CaLa2As2Te [P3m1] | HSE06 | calculated smallest direct gap: 1.36 eV
Sr3BiN [P63/mmc] | r²SCAN | calculated smallest direct gap: 0.89 eV [observed: Sr3BiN (Pm-3m): optical gap = 0.89 eV (at an unstated temperature, by diffuse reflectance, on a powder)]
TaOI2Cl [C2/m] | HSE06 | calculated smallest direct gap: 2.22 eV
Ga2Sn2O5 [Cccm] | r2SCAN+rVV10 | calculated smallest direct gap: 2.05 eV
Pb3YbSn2S8 [P1] | HSE06 | calculated smallest direct gap: 1.31 eV
HfWO5 [P21/c] | r2SCAN+rVV10 | calculated smallest direct gap: 3.43 eV
Cu4MoO5 [P42nm] | r²SCAN | calculated smallest direct gap: 1.04 eV
AgZn2AlTe4 [I-42m] | HSE06 | calculated smallest direct gap: 2.08 eV
rock-salt MgPo | HSE06 | calculated smallest direct gap: 1.20 eV
ZnGaSi2P4 [C2] | r2SCAN+rVV10 | calculated smallest direct gap: 1.29 eV
Ca2Ag2SiO5 [C2] | r²SCAN | calculated smallest direct gap: 0.61 eV
GaHfF7 [P21/c] | r2SCAN+rVV10 | calculated smallest direct gap: 7.45 eV
MnFe2Se4 [Pban] | r2SCAN+rVV10 | calculated smallest direct gap: 0.98 eV
Mn2RhH4Br [P-4m2] | HSE06 | calculated smallest direct gap: 1.20 eV
CsNi4As7 [R-3] | HSE06 | calculated smallest direct gap: 1.68 eV | calculated band gap including spin-orbit coupling: 1.67 eV
CdAlSbSe [Pca21] | HSE06 | calculated smallest direct gap: 1.67 eV
YMoSe3 [P-1] | r2SCAN+rVV10 | calculated smallest direct gap: 0.49 eV
Na2AgSiO4 [C2/c] | HSE06 | calculated smallest direct gap: 2.00 eV
Na2BaSnTe4 [I-42m] | HSE06 | calculated smallest direct gap: 1.64 eV
Y6O6Te2ClF [R3m] | HSE06 | calculated smallest direct gap: 1.29 eV | calculated band gap including spin-orbit coupling: 0.90 eV
NiV6Te6 [P-62m] | HSE06 | calculated smallest direct gap: 1.00 eV
PbFe4O7 [P21/m] | HSE06 | calculated smallest direct gap: 3.28 eV | ρ_calc: 5.76 g/cm3 | formation energy ΔE_cp relative to the most competing phases: 30 meV/atom [observed: PbFe4O7 (plumboferrite, P312): density = 6.07 g/cm³]
Be2C [P63mc] | r2SCANh | calculated smallest direct gap: 3.74 eV | ρ_calc: 2.47 g/cm3 | formation energy ΔE_cp relative to the most competing phases: 37 meV/atom [observed: Be2C (CaF2 type, Fm-3m): density = 2.437 g/cm³ (X-ray)]
Ce2MnSe4 [P21] | HSE06 | calculated smallest direct gap: 2.35 eV
Sr2SiS4 [P21] | r2SCANh | calculated smallest direct gap: 4.33 eV | ρ_calc: 3.19 g/cm3 [observed: Sr2SiS4 (monoclinic P21/m): band gap = 4.35 eV (powder, diffuse reflectance); Sr2SiS4 (monoclinic, P21/m): density = 3.23 g/cm³ (X-ray density)]
TlMg2OsO6 [P-31c] | HSE06 | calculated smallest direct gap: 2.25 eV | ρ_calc: 7.51 g/cm3
Zr3N4 [C2/m] | HSE06 | calculated smallest direct gap: 1.73 eV [observed: Zr3N4 (cubic Th3P4 type, I-43d): band gap = 1.6 eV (direct; spectroscopy combined with theory, soft X-ray spectroscopy)]
2H-CrS2 | r²SCAN | calculated smallest direct gap: 0.82 eV
Cs3MgInSn3 [Pnma] | HSE06 | calculated smallest direct gap: 0.94 eV | calculated band gap including spin-orbit coupling: 0.89 eV
Cu5MnRh6O13 [P-6m2] | r2SCAN+U | calculated smallest direct gap: 0.27 eV
CsK4BaMg8Ga8(NO)F48·2H2O [P1] | HSE06 | calculated smallest direct gap: 3.78 eV | calculated band gap including spin-orbit coupling: 3.78 eV
NiPd2O3 [Pnma] | r2SCAN+U | calculated smallest direct gap: 1.30 eV